Simulation summary

Compound; Space group; System; Method; Remark; Result; lab value
ScYLa2Be4O10; P1, No. 1; -; GGA-PBE; doubtful; hole mass (harmonic mean over directions) 1.415 m_e; -
ordered PbSe0.5S0.5; -; freestanding sheet; WC; -; hole mass (harmonic mean over directions) 0.156 m_e; -
Li3NaCs4Si2O8; P1, No. 1; -; GGA-PBE; doubtful; hole mass (harmonic mean over directions) 4.517 m_e; -
Au3Rb2KSb2; R-3m, No. 166; -; GGA-PBE; -; "hole mass (harmonic mean over directions) 0.514 m_e; energy of mixing from Rb3Au3Sb2 and K3Au3Sb2 in the R-3m structure 16.05 meV/atom"; -
In6Se5S; Cm, No. 8; -; vdW-DF-cx; -; hole mass (harmonic mean over directions) 0.151 m_e; -
ordered Ga0.5Al0.5Sb; Cm, No. 8; -; GGA-PBE; -; "hole mass (harmonic mean over directions) 0.075 m_e; shear modulus (Hill average) 29.03 GPa; Young's modulus (Hill average) 72.28 GPa"; -
calcium titanium trioxide; R-3, No. 148; -; GGA-PBEsol; doubtful; hole mass (harmonic mean over directions) 2.048 m_e; -
InScGaAlO6; R3; -; GGA-PBEsol; doubtful; hole mass (harmonic mean over directions) 1.887 m_e; -
Na2TaNbO6; R3; -; GGA-PBEsol; doubtful; hole mass (harmonic mean over directions) 4.599 m_e; -
germanous oxide; P4/nmm, No. 129; -; r²SCAN+rVV10; -; hole mass (harmonic mean over directions) 1.344 m_e; -
2H-SnS2; P-3m1; sheet, 2 layers; revPBE+D3(BJ); -; hole mass (harmonic mean over directions) 1.052 m_e; -
ordered MoS1.5Te0.5; Cm, No. 8; freestanding sheet, thickness 1 layer; DFT-LDA; -; hole mass (harmonic mean over directions) 1.806 m_e; -
Sb8Se6TeS5; -; freestanding sheet; DFT-LDA; -; "hole mass (harmonic mean over directions) 0.588 m_e; energy of mixing from Sb4Se3Te3 and Sb4Se3S3 as such sheets 5.538 meV/atom"; -
ZrHf2S4Te2; C2/m, No. 12; freestanding sheet, 2 monolayers; r2SCAN meta-GGA; -; hole mass (harmonic mean over directions) 0.245 m_e; -
orthorhombic germanium(II) sulfide; -; -; rev-vdW-DF2; -; hole mass (harmonic mean over directions) 0.444 m_e; hole mass = 2.44 m_e (orthorhombic layered, along c, 77 K, ARPES)
SnGeSSe3; Cm, No. 8; -; r²SCAN+D3(BJ); -; hole mass (harmonic mean over directions) 0.640 m_e; -
GaInSSe; R3m, No. 160; -; optB86b-vdW; -; hole mass (harmonic mean over directions) 0.263 m_e; -
cadmium metastannate; C2/m, No. 12; -; PBE+D3; doubtful; hole mass (harmonic mean over directions) 1.285 m_e; -
BiSbSTe2; R3m, No. 160; -; PBE+D3(BJ); -; hole mass (harmonic mean over directions) 0.136 m_e; -
Al2Ga2InAsSb4; C2, No. 5; -; r2SCAN meta-GGA; -; "hole mass (harmonic mean over directions) 0.116 m_e; energy of mixing from Ga3Al2AsSb4 and In3Al2AsSb4 in the Imm2 structure 6.826 meV/atom"; -
ordered Ta0.5Nb0.5N; Pc, No. 7; -; GGA-PBE; -; "hole mass (harmonic mean over directions) 0.178 m_e; shear modulus (Hill average) 242.2 GPa; Young's modulus (Hill average) 582.0 GPa; highest zone-centre vibration of the computed cell 579.8 cm⁻¹; energy of mixing from NbN and TaN in the I41md structure -3.358 meV/atom; Poisson's ratio (Hill average) 0.201"; -
Tl3AsSe2S; Cm, No. 8; -; RPBE; -; hole mass (harmonic mean over directions) 0.317 m_e; -
W2MoO9; Cmmm, No. 65; -; PBEsol+U; doubtful; hole mass (harmonic mean over directions) 1.849 m_e; -
In2AlSrLiP4; P-42m, No. 111; -; GGA-PBEsol; doubtful; hole mass (harmonic mean over directions) 0.924 m_e; -
aluminum orthoniobate; I-4m2, No. 119; -; r2SCAN meta-GGA; doubtful; hole mass (harmonic mean over directions) 2.876 m_e; -
H2CrO2; Cmc21; sheet, 2 layers; r²SCAN+rVV10; "not the ground state; doubtful"; hole mass (harmonic mean over directions) 1.878 m_e; -
ilmenite NaSbO3; R-3; -; RPBE; doubtful; hole mass (harmonic mean over directions) 5.353 m_e; -
ZnCdMgS3; Cmc2_1, No. 36; -; PBE+D3(BJ); -; hole mass (harmonic mean over directions) 0.578 m_e; -
AlGaIn2S6; R3, No. 146; -; GGA-PBEsol; -; "hole mass (harmonic mean over directions) 0.632 m_e; energy of mixing from Ga3AlS6 and In3AlS6 in the R3 structure 13.15 meV/atom"; -
YAlTaNbO8; P2; -; GGA-PBE; -; hole mass (harmonic mean over directions) 1.892 m_e; -
ScGaIn2O6; R3; -; r2SCAN meta-GGA; -; hole mass (harmonic mean over directions) 1.931 m_e; -
MoSeTe; R3m, No. 160; -; DFT-LDA; -; hole mass (harmonic mean over directions) 0.946 m_e; -